Computed values

osmium aluminum oxide OsAlO4 (space group P2_1/c, monoclinic)
functional: HSE06
remark: doubtful
mean atomic volume: 10 A^3/atom

K2ZnSe2 (space group Ibam)
functional: DD-RSH-CAM
calculated energy gap: 4.1 eV
experiment: band gap 3.4 eV (powder, diffuse reflectance)

magnesium cadmium zinc oxide MgCdZnO3 (space group P3m1, trigonal), uniaxial strain ε = +0.75% along [1-100]
functional: r²SCAN
mean atomic volume: 13 A^3/atom

indium tin phosphide InSnP (space group F-43m, cubic)
functional: MS-B86bl
mean atomic volume: 27 A^3/atom

Sc3GaN4 (space group Pmmm), +0.8% biaxial strain in the (010) plane
functional: HSE06
calculated energy gap: 1.6 eV

Ba3SrZn2P2Sb2 (space group Pm), on the lattice of Ba3SrZn2As2Sb2
functional: HSE06
calculated energy gap: 1.1 eV

Al7GaP3As4Sb (space group Pm, monoclinic)
functional: r²SCAN
hole effective mass (harmonic mean over directions): 0.296 m_0
highest Γ-point phonon frequency of the simulation cell: 433.4 cm^-1
ΔH_mix relative to Ga8P3As4Sb (Pm) and Al8P3As4Sb (Pm): 2.088 meV per atom

Ti2PtAu (space group P4/mmm), on the lattice of Ti2PtPd
functional: PBEsol
magnetic moment: 0.0 μB/atom